{"formula": "BeSiN2", "sg": "P4_12_12, tetragonal", "xc": "HSE06 hybrid DFT", "mean atomic volume [Å3/atom]": 9, "measured": "BeSiN2 (Pna21): volume = 8.36 Å³/atom (diffraction)"}